DFT results

Crystal; Symmetry; System; experimental value; Functional; Remark; Result
CoPt3; C2/m; -; CoPt3 (Pm-3m): ordered moment 1.64 μB (for Co, polarized neutron diffraction); HSE12s; -; "D(E) averaged from about 0.2 eV below to about 0.2 eV above E_F 0.445 states/eV per atom; spin polarisation near the Fermi level -40.55 %; largest atomic spin magnetic moment 2.624 μB"
CrCo3; Pm-3m; -; -; WC; -; "D(E) averaged from about 0.2 eV below to about 0.2 eV above E_F 1.457 states/eV per atom; avg. Fermi velocity v_F 2.056 10⁵ m/s"
PdNb2S4Se2; C2/m; +1% uniaxial strain along [010], other dimensions held; -; vdW-DF-cx; -; D(E) averaged from about 0.2 eV below to about 0.2 eV above E_F 0.172 states/eV per atom
BaAg2GaS4; I-42m; -; -; GGA-PBEsol; -; D(E) averaged from about 0.2 eV below to about 0.2 eV above E_F 0.371 states/eV per atom
diiron phosphide (Fe2P); I4/mcm; -; Fe2P (P-62m): ordered moment 2.2 μB (for Fe, the largest, at the site with five P neighbours, by neutron diffraction); r2SCAN+rVV10; -; "D(E) averaged from about 0.2 eV below to about 0.2 eV above E_F 0.601 states/eV per atom; spin polarisation near the Fermi level -30.89 %; largest atomic spin magnetic moment 1.766 μB"
CoPd5; P-62m; +1.5% biaxial strain in the (10-10) plane; -; MS-B86bl; -; "D(E) averaged from about 0.2 eV below to about 0.2 eV above E_F 1.314 states/eV per atom; spin polarisation near the Fermi level -74.12 %; largest atomic spin magnetic moment 2.333 μB"
Au4PdSn3; Pmm2; -; -; r²SCAN; -; D(E) averaged from about 0.2 eV below to about 0.2 eV above E_F 0.390 states/eV per atom
AgSeF6; Fm-3m; -; -; HSE; -; "D(E) averaged from about 0.2 eV below to about 0.2 eV above E_F 0.177 states/eV per atom; G_H 8.40 GPa; aggregate Young's modulus Y (VRH) 23.02 GPa; single-crystal elastic constant C11 61.93 GPa; single-crystal elastic constant C12 13.40 GPa; single-crystal elastic constant C44 3.34 GPa"
Mo2Ag2Cu; I4mm; at 4 GPa; -; v2-sregTM; -; D(E) averaged from about 0.2 eV below to about 0.2 eV above E_F 0.670 states/eV per atom
AgPtPd2; P4/mmm; on the lattice of MgPtPd2; -; SCAN; doubtful; "D(E) averaged from about 0.2 eV below to about 0.2 eV above E_F 0.983 states/eV per atom; avg. Fermi velocity v_F 3.488 10⁵ m/s"
Ti4AuCu; P4/mmm; on the lattice of Ti4NiCu; -; LAK; -; D(E) averaged from about 0.2 eV below to about 0.2 eV above E_F 0.474 states/eV per atom
ZrIr2Zn; P4/mmm; +1.5% biaxial strain in the (110) plane, other dimensions held; -; GGA-PBEsol; -; "D(E) averaged from about 0.2 eV below to about 0.2 eV above E_F 0.236 states/eV per atom; avg. Fermi velocity v_F 5.663 10⁵ m/s; elastic strain energy 10.91 meV atom⁻¹; mean in-plane stress σ_∥ (positive = tensile) 7.426 GPa"
SrRhSn; P4/nmm; -; -; rev-vdW-DF2; -; D(E) averaged from about 0.2 eV below to about 0.2 eV above E_F 0.710 states/eV per atom
rock-salt lanthanum monoxide; -; +1.5% biaxial strain in the (001) plane; -; TM; -; "D(E) averaged from about 0.2 eV below to about 0.2 eV above E_F 0.508 states/eV per atom; avg. Fermi velocity v_F 7.034 10⁵ m/s; elastic strain energy 6.327 meV atom⁻¹; mean in-plane stress σ_∥ (positive = tensile) 4.061 GPa"
LaCd2; Fd-3m; -; -; r2SCAN+SOC; -; D(E) averaged from about 0.2 eV below to about 0.2 eV above E_F 0.590 states/eV per atom
TaWSiC3; P3m1; -; -; GGA-PBEsol; -; "D(E) averaged from about 0.2 eV below to about 0.2 eV above E_F 0.393 states/eV per atom; G_H 87.02 GPa; aggregate Young's modulus Y (VRH) 232.1 GPa; single-crystal elastic constant C11 384.3 GPa; single-crystal elastic constant C12 136.3 GPa; single-crystal elastic constant C13 153.5 GPa"
Mo3Co2Ni; P-6m2; on the lattice of Mo3Ru2Ni; -; r²SCAN; -; "D(E) averaged from about 0.2 eV below to about 0.2 eV above E_F 1.060 states/eV per atom; spin polarisation near the Fermi level -10.70 %; largest atomic spin magnetic moment 1.527 μB"
Ca2N2S; C2/c; -; -; LDA; -; D(E) averaged from about 0.2 eV below to about 0.2 eV above E_F 0.504 states/eV per atom
ordered Hf0.5Zr0.5B2; Pmmm; -; Hf0.5Zr0.5B2 (alloy, P6/mmm): Young's modulus 528.2 GPa (98% dense, micro-indentation); GGA-PBEsol; -; "D(E) averaged from about 0.2 eV below to about 0.2 eV above E_F 0.093 states/eV per atom; G_H 251.0 GPa; aggregate Young's modulus Y (VRH) 568.8 GPa; Hill-averaged Poisson ratio 0.133; v_L (polycrystal) 8.236 km s⁻¹; transverse wave speed c_T in a polycrystalline solid 5.359 km s⁻¹"
MnRh2; C2/m; -; -; WC; not the ground state; "D(E) averaged from about 0.2 eV below to about 0.2 eV above E_F 1.261 states/eV per atom; spin polarisation near the Fermi level 41.77 %; largest atomic spin magnetic moment 3.129 μB"
Rh2PtCu3; Amm2; -; -; r²SCAN; -; D(E) averaged from about 0.2 eV below to about 0.2 eV above E_F 1.085 states/eV per atom
Hf3LiAl2; P4/mmm; -; -; r2SCAN+SOC; -; D(E) averaged from about 0.2 eV below to about 0.2 eV above E_F 0.707 states/eV per atom
Sr3Si5; P-62m; -; -; WC; -; D(E) averaged from about 0.2 eV below to about 0.2 eV above E_F 0.383 states/eV per atom
CoV; Pm-3m; -; -; r2SCAN+rVV10; -; "D(E) averaged from about 0.2 eV below to about 0.2 eV above E_F 0.507 states/eV per atom; avg. Fermi velocity v_F 3.139 10⁵ m/s; spin polarisation near the Fermi level 68.08 %; largest atomic spin magnetic moment 1.538 μB"